Calculated properties

Q: What does EAM (force field) give for Al1 Co6 Mo1 (P$\bar{6}$m2)?
A: The stiffness matrix element C44 is 49.82 GPa, the isotropic Poisson ratio (VRH) is 0.381, the longitudinal wave speed c$_{L}$ in a polycrystal is 4.866 km s⁻¹, the transverse sound velocity v$_{t}$ of the polycrystalline aggregate is 2.132 km s⁻¹ and the Debye temperature (elastic) is 310.8 K.

Task: estimate the DFT (PBE) result for Ge1 Si11 (Cm) (biaxially strained by +3.6% in the (001) plane, cell otherwise fixed) (remark: doubtful).
Answer: ΔE vs. the undeformed cell 32.75 meV per atom

Task: estimate the DFT (PBEsol) result for cubic CsSnBr3 (Pm-3m).
Answer: calculated bandgap 0.2 eV

Task: estimate the DFT (PBE) result for YScAl4N6 (Cm) (-0.75% biaxial strain in the (001) plane).
Answer: m$_{e}$* 0.43 m₀

Q: What does r2SCAN meta-GGA give for CePdGa6 (P4/mmm) (-2% biaxial strain in the (100) plane)?
A: The volume per atom is 18 Å^3/atom.

Q: What does DFT (PBE) give for rocksalt InAs (Fm$\bar{3}$m) (remark: without LO-TO splitting)?
A: The highest phonon wavenumber at q = 0 (without LO–TO splitting) is 108 cm^-1.
As measured, InAs (zinc blende, F-43m) has a highest zone-centre phonon of 218.7 cm⁻¹ (300 K, micro-Raman backscattering).

Task: estimate the DFT (PBEsol) result for SnGe (I212121) (-0.8% biaxial strain in the (001) plane).
Answer: longest center-to-vertex distance in the Sn coordination polyhedron 2.779 Å and out-of-plane strain normal to (001) 0.748 %

Q: What does DFT-LDA give for Al1 Cu1 O2 (I4mm) (external pressure of 8 GPa)?
A: The density of states within about 0.2 eV of the Fermi energy is 0.293 states/eV per atom and the average band velocity magnitude at E$_{F}$ is 3.121 10⁵ m/s.